[PBE+D3(BJ)] vanadium dichloride in C2/m, #12, +1.5% shear deformation between [010] and [001]: max. atomic spin moment ms = 2.474 μ_B, strain energy = 0.123 meV atom⁻¹, shear component of the stress tensor = 0.128 GPa
[DFT-PBE] γ-nickel(II) orthosilicate, AFM stacking of FM (001) layers: max. atomic spin moment ms = 1.584 μ_B, total energy minus that of the run with ferromagnetic starting moments = 16.56 meV per Ni atom; vs expt.: Ni2SiO4 (Pnma): ordered moment 2.03 μB (for Ni, 2 K, neutron powder diffraction)
[DFT (r2SCAN)] Cs2Mn2ZnO4 in C2/c, #15: max. atomic spin moment ms = 4.380 μ_B
[PBE+U] Ag5CrF8 in R-3m, #166: max. atomic spin moment ms = 2.930 μ_B
[DFT (r2SCAN)] Sr2FeP2O8 in C2/m, #12: max. atomic spin moment ms = 3.670 μ_B
[PBE+U] Na3Sr2VO6 in Fddd, #70: max. atomic spin moment ms = 0.000 μ_B
[DFT-PBE] CaTi4O8 in R-3m, #166: max. atomic spin moment ms = 0.359 μ_B
[hybrid DFT (HSE06)] NbCrN2 in P4/mmm: max. atomic spin moment ms = 2.963 μ_B